DFT results

Within vdW-DF2, PbHgS2 (P3m1) is found to have an atomic volume of 33.8 Å3/atom.
Within PET-OMat-S (machine-learned potential), Ti2TaC3 (Immm) is found to have an atomic volume of 10.6 Å3/atom.
Within PET-MAD-S 1.6 (machine-learned potential), α-Sn (Fd-3m) (-1% [110] uniaxial strain) is found to have an atomic volume of 35.5 Å3/atom. Measurements on unstrained Sn (Fd-3m) find a volume of 34.19 Å³/atom (diffraction).
Within TPSS, Bi3GaO (Pm-3m) is found to have an atomic volume of 24.5 Å3/atom.
V4SiTe8 (F-43m) was studied in r2SCAN (remark: doubtful), where its atomic volume equals 26.6 Å3/atom.
Ba2V2Se2OF2 (I4/mmm) (-1.5% uniaxial strain along [100]) was studied in HSE06 (remark: not the ground state), where its atomic volume equals 19.4 Å3/atom.
Within PBEsol, K2HfWO6 (Fm-3m) is found to have an atomic volume of 12.9 Å3/atom.
PtZnIn2 (P63/mmc) was studied in HSE06, where its atomic volume equals 19.3 Å3/atom.
Within OFR2, Ca2Cu2SbAs (Imma) is found to have an atomic volume of 20.7 Å3/atom.
ZrTiZn (P4/mmm) was studied in r2SCAN+SOC, where its atomic volume equals 18.2 Å3/atom.
AgSb2F12 (P-1) was studied in BEEF-vdW, where its atomic volume equals 15.7 Å3/atom. Experimentally, it has a volume of 14.65 Å³/atom (diffraction).
Within rMS-RPBEl, LaPtSn (P-6m2) is found to have an atomic volume of 24.8 Å3/atom. In experiments on LaPtSn (Pnma), the volume is 23.63 Å³/atom (diffraction).
Within r2SCAN, Nb3V2 (Fmmm) (remark: doubtful: it relaxed to a cell whose proportions differ from the given one's by over 8%) is found to have an atomic volume of 16.2 Å3/atom.
Cd3SbBr2Cl (Pm) was studied in PBEsol, where its atomic volume equals 37.0 Å3/atom.
Fe6Co2NiPd3 (C2/m) was studied in EAM (force field), where its atomic volume equals 12.5 Å3/atom.
Ga3AlPAs3 (P3m1) (biaxial ε_∥ = +2%, (0001) plane) was studied in GFN1-xTB (tight binding), where its atomic volume equals 23.7 Å3/atom.
Within rSCAN, Ta4VC2N3 (P3m1) is found to have an atomic volume of 10.6 Å3/atom.
Within LDA, Y2Ge2O7 (C2/m) (biaxial ε_∥ = +2%, (001) plane) is found to have an atomic volume of 13.7 Å3/atom. Experiment gives unstrained Y2Ge2O7 (P43212) a volume of 13.01 Å³/atom (295 K, diffraction).
Ag2AlGaS4 (I-4) was studied in r2SCAN+rVV10, where its atomic volume equals 21.1 Å3/atom.
SnSi7 (R3) was studied in GFN1-xTB (tight binding), where its atomic volume equals 20.5 Å3/atom.
CdInGaSe2Te2 (C2) was studied in SCAN0, where its atomic volume equals 30.8 Å3/atom.
In2Ga2PAs3 (R3m) (at 4 GPa) was studied in r2SCAN, where its atomic volume equals 23.6 Å3/atom.
Within PBEsol, Zr6AgAuZn4 (I4/mmm) is found to have an atomic volume of 18.2 Å3/atom.
Within mBEEF, PtNiAl2 (I-4m2) is found to have an atomic volume of 12.9 Å3/atom.
Sc2AuAl (P4/mmm) was studied in PET-OMat-S (machine-learned potential), where its atomic volume equals 19.7 Å3/atom.
Sc3Zr (I4/mmm) was studied in BEEF-vdW, where its atomic volume equals 23.7 Å3/atom.
Within r2SCAN, BeZnGe2N4 (I-4) (at 1.5 GPa) is found to have an atomic volume of 10.2 Å3/atom.
Nb2Mo2CN2 (Imm2) was studied in SG4, where its atomic volume equals 11.3 Å3/atom.
Within PET-OMat-S (machine-learned potential), Pb4SSe2Te (P2/m) (+0.8% biaxial strain in the (001) plane) is found to have an atomic volume of 30.8 Å3/atom.
Sc2WB6 (P6/mmm) was studied in r2SCAN, where its atomic volume equals 9.3 Å3/atom.
Y2ZnAl (Amm2) was studied in PBEsol, where its atomic volume equals 23.2 Å3/atom.
Within PBEsol, Ba4MgZn3Al2 (Cm) is found to have an atomic volume of 29.7 Å3/atom.